HSE gives Tl2Ga2SSe3 in No. 156 (pressurized to 0.5 GPa) (remark: doubtful: the step to a band edge, which was taken from another method's bands, may not hold here) a calculated minimum vertical band gap of 0.470 eV.
HSE06@PBE gives a nanosheet of Ga2SeS a calculated minimum vertical band gap of 3.358 eV.
r²SCAN+D3(BJ)-ATM predicts that BaCaHf2O6 in No. 121 (pressurized to 1.5 GPa) has a calculated minimum vertical band gap of 4.743 eV.
B3LYP gives Sc2AlGaN4 in Cm a calculated minimum vertical band gap of 3.106 eV.
HSEsol predicts that a nanosheet of SnSe2 has a calculated minimum vertical band gap of 1.037 eV.
HSE06@PBE gives HfZrO4 in No. 14 a calculated minimum vertical band gap of 5.589 eV.
GGA-PBEsol predicts that NaSbF6 in Fm-3m (+0.8% uniaxial strain along [110]) has a calculated minimum vertical band gap of 4.968 eV.
HSE06@PBE gives HfZrSnSiO8 in No. 47 (under +6.75% shear between [010] and [100]) a calculated minimum vertical band gap of 3.620 eV.
GGA-PBE gives HfSi2O6 in C222 (-1% uniaxial strain along [010]) a calculated minimum vertical band gap of 5.191 eV.
rev-vdW-DF2 gives Lu4Ti3O12 in No. 148 (pressurized to 8 GPa) a calculated minimum vertical band gap of 2.680 eV.
GGA-PBE predicts that ZnIn2S4 in No. 82 has a calculated minimum vertical band gap of 1.566 eV. Experimentally, ZnIn2S4 (hexagonal, P63mc) has a band gap of 2.4 eV (powder, UV-vis diffuse reflectance).
optB86b-vdW predicts that Ga3AlAs4 in No. 38 (under +2.25% shear between [100] and [010]) has a calculated minimum vertical band gap of 0.511 eV. When Ga0.75Al0.25As (alloy, F-43m) is measured, the band gap is 1.81 eV (film, 300 K, direct, reflectivity).
PBEsol+SOC predicts that a sheet of InGaS2 (+1.5% biaxial strain in its plane) has a calculated minimum vertical band gap of 1.851 eV.
LDA gives Ge2NBr in No. 31 (fixed Ge2NCl cell) a calculated minimum vertical band gap of 0.636 eV.
HSE06@PBE gives LiC in No. 71 a calculated minimum vertical band gap of 4.651 eV.
HSE predicts that ZnScAlO4 in No. 74 has a calculated minimum vertical band gap of 5.174 eV.
HSE predicts that GeSi2O6 in No. 5 ((001) in-plane biaxial strain of -0.5%) has a calculated minimum vertical band gap of 6.987 eV.
GW (G₀W₀@PBEsol) gives h-BN in No. 194 a calculated minimum vertical band gap of 5.140 eV. In the lab, BN (hexagonal (layered), P63/mmc) shows a smallest direct gap of 6.42 eV (film, 300 K, photocurrent excitation spectroscopy).
HSE gives GeSiO4 in No. 65 a calculated minimum vertical band gap of 4.752 eV.
GGA-PBEsol predicts that anatase HfO2 (under +3.6% shear between [110] and [001]) has a calculated minimum vertical band gap of 4.652 eV. In experiments on unstrained HfO2 (phase not stated), the smallest direct gap is 5.9 eV.
HSE06@PBE predicts that Mo2S3Se in P-3m1 (+1% biaxial strain in the (0001) plane) has a calculated minimum vertical band gap of 2.076 eV.
rSCAN gives SiSn in No. 216 (+2% [111] uniaxial strain, lateral dimensions fixed) a calculated minimum vertical band gap of 0.704 eV.
LDA (VWN) gives rutile ZnF2 in No. 136 a calculated minimum vertical band gap of 3.380 eV. Experiment gives ZnF2 (P42/mnm) a band gap of 7.0 eV.
WC predicts that α-GeTe in R3m (+1.6% biaxial strain in the (11-20) plane, other dimensions held) has a calculated minimum vertical band gap of 0.646 eV.
HSE06@PBE predicts that MgCdSn2O6 in No. 146 (pressurized to 10 GPa) has a calculated minimum vertical band gap of 3.759 eV.
GGA-PBEsol gives Cs2Ge2Cl3Br3 in P-4m2 (at 1.5 GPa) a calculated minimum vertical band gap of 0.547 eV.
B3PW91 gives In2GaSb3 in No. 156 (remark: doubtful: the step to a band edge, which was taken from another method's bands, may not hold here) a calculated minimum vertical band gap of 0.528 eV.
GGA-PBEsol predicts that Mg2CdZn3O6 in No. 146 has a calculated minimum vertical band gap of 1.200 eV.
HSE03 predicts that K2TaNbO6 in No. 123 has a calculated minimum vertical band gap of 3.006 eV.
GGA-PBE predicts that KCuZrS3 in No. 63 has a calculated minimum vertical band gap of 0.637 eV. Measurements on it find a band gap of 1.4 eV (powder, diffuse reflectance).
HSE06@PBE predicts that Cs2RbTaSe8 in I-42m has a calculated minimum vertical band gap of 1.943 eV.
GW (G₀W₀@PBE) gives Al4PAs3 in No. 215 (uniaxially strained by -1% along [001]) a calculated minimum vertical band gap of 1.818 eV.